Ge7S2Se5 (Immm)
functional: revTPSS
remark: doubtful: it includes the strain energy of another functional's geometry
energy of formation: -0.2 eV/atom

monoclinic HfW₂Si₆ (No. 12)
functional: LDA
remark: doubtful: it includes the strain energy of another functional's geometry
energy of formation: -0.4 eV/atom

SiIn (Pm-3m)
functional: PET-MAD-S 1.6 (machine-learned potential)
energy of formation: 0.6 eV/atom

rhombohedral Ba₂C (No. 166)
functional: LDA
energy of formation: 0.5 eV/atom

cubic MgZrRuIn (No. 216)
functional: SevenNet-l3i5 (machine-learned potential)
energy of formation: -0.2 eV/atom

orthorhombic Ti₂N₂S (No. 36)
functional: PBE
remark: doubtful: it includes the strain energy of another functional's geometry
energy of formation: -1.2 eV/atom

tetragonal Hg₅Se₄Te (No. 119)
functional: LDA
energy of formation: -0.2 eV/atom

trigonal Ga₆Al₂NAs₇ (No. 156)
functional: PBEsol+D3
remark: doubtful: it includes the strain energy of another functional's geometry
energy of formation: -0.3 eV/atom

trigonal MoTiC₂ (No. 164)
functional: SevenNet-0 (machine-learned potential)
energy of formation: -0.4 eV/atom

tetragonal Cu₆Cr₂O₈BrCl (No. 99)
functional: PBE
energy of formation: -0.9 eV/atom

MoCo2 (P63/mmc)
functional: PBEsol
energy of formation: 0.0 eV/atom

orthorhombic Hf₂ZrO₆ (No. 71)
functional: PBE
energy of formation: -3.4 eV/atom

tetragonal Cs₂LiGaCl₆ (No. 123)
functional: PET-OMat-S (machine-learned potential)
energy of formation: -1.7 eV/atom

LuAl3O6 (R3)
functional: PBEsol
remark: doubtful: it includes the strain energy of another functional's geometry
energy of formation: -3.2 eV/atom

trigonal Al₂NP (No. 156)
functional: r2SCAN
remark: doubtful: it includes the strain energy of another functional's geometry
energy of formation: -0.5 eV/atom

trigonal Ti₃ReS₅Se₃ (No. 156)
functional: vdW-DF-cx
remark: doubtful: it includes the strain energy of another functional's geometry
energy of formation: -1.0 eV/atom

tetragonal HfWO₄ (No. 123)
functional: PBEsol
energy of formation: -2.5 eV/atom

Sn4PbGe3 (Pm)
functional: PBE
energy of formation: 0.1 eV/atom

tetragonal Al₂PAs (No. 115)
functional: PET-OMAD-S (machine-learned potential)
energy of formation: -0.5 eV/atom

ZnHfO3 (R3c)
functional: PBE
energy of formation: -2.6 eV/atom

TiMoN2 (P-3m1)
functional: LDA
energy of formation: -1.6 eV/atom

cubic InTe (No. 221)
functional: PET-MAD-S 1.6 (machine-learned potential)
energy of formation: -0.1 eV/atom
experiment: InTe (I4/mcm): formation enthalpy -71.2 kJ/mol (298.15 K, direct synthesis in a calorimetric bomb)

rhombohedral PbTi₂HfO₆ (No. 155)
functional: PW91
remark: doubtful: it includes the strain energy of another functional's geometry
energy of formation: -2.7 eV/atom

Al3InN4 (Pm-3m)
functional: PBE+rVV10L
energy of formation: -0.7 eV/atom